We ran r2SCAN+D4 on Na5Al3F14 (space group P4/mnc) and found that its average volume per atom is 11 A^3/atom. In experiments on it, the volume is 11.63 Å³/atom (diffraction).

When orthorhombic cobalt niobate (CoNb₂O₆) (space group No. 60) is calculated with r2SCAN+D4, the cell parameter a is 14.081 angstrom, the cell parameter along the b axis is 5.708 angstrom and the c is 5.022 angstrom. Measurements on it find a = 14.134, b = 5.702, c = 5.038 Å (orthorhombic columbite, 2.5 K, Pbcn setting, diffraction, on the paper's own axes).

We ran r2SCANh on α-cesium lead chloride and found that its bulk modulus is 25 GPa. Experiment gives it a bulk modulus of 20.5 GPa (cubic perovskite, single crystal, 323 K, adiabatic, Hill average from single-crystal elastic constants, ultrasonic pulse).

When tetragonal mercurous fluoride (HgF) (space group No. 139) is calculated with optB88-vdW, the cell parameter a is 3.725 angstrom and the c is 11.002 angstrom. In the lab, it shows a = 3.673, c = 10.884 Å.

When EuPd2Si2 (space group I4/mmm) is calculated with B3LYP (remark: without LO-TO splitting), the top zone-centre optical mode is 323 cm-1. As measured, it has a highest zone-centre phonon of 339 cm⁻¹ (tetragonal ThCr2Si2-type, single crystal, 300 K, Raman scattering).

When monoclinic CaCuP₂O₇ (space group No. 14) is calculated with r2SCAN+D3, the spin moment per Cu atom is 0.72 μ_B.

We ran RPBE on NaCl-type strontium selenide (remark: without LO-TO splitting) and found that its top zone-centre optical mode is 117 cm-1. Measurements on it find a zone-centre TO phonon of 141 cm⁻¹.

We ran SCAN on rock-salt silver bromide (space group No. 225) and found that its second-order elastic constant C33 is 67.8 GPa, its second-order elastic constant C44 is 8.4 GPa and its second-order elastic constant C66 is 8.4 GPa. In the lab, AgBr (Fm-3m) shows a C44 of 7.25 GPa (single crystal).

When pyrochlore Sn₂Ta₂O₇ (geometry: r2SCAN) is calculated with HSE, the calculated electronic band gap is 2.3 eV.

We ran r2SCAN+D4 on ErPO4 (space group I41/amd) (remark: the highest polar mode's) and found that its Γ-point TO mode frequency is 1070 cm-1.

When IrO2 (space group P42/mnm) (on the r2SCAN structure) is calculated with RPA, the formation energy per atom is -0.8 eV/atom. As measured, it has a formation enthalpy of -57.7 kcal/mol (TiO2 type, 298 K).

We ran r2SCAN+rVV10 on huntite-type gadolinium iron borate and found that its formation energy per atom is -2.4 eV/atom.

We ran r²SCAN on HgTe (space group F-43m) and found that its bulk modulus is 40 GPa. As measured, it has a bulk modulus of 43 GPa (zincblende).

When tetragonal strontium molybdate (geometry: r2SCAN) is calculated with r2SCAN with independent particles and HSE06's gap, at 589 nm, the refractive index n is 2.02 and the birefringence is 0.0472. Experimentally, it has a refractive index of 1.91 (at 589 nm).

When rock-salt chromium nitride (space group No. 225) (geometry: r2SCAN) is calculated with LC-ωPBE, the calculated direct band gap is 6.26 eV.

We ran vdW-DF-cx on CsCl-type LuPd and found that its cell parameter a is 3.394 angstrom. Experimentally, it has a = 3.415 Å (diffraction).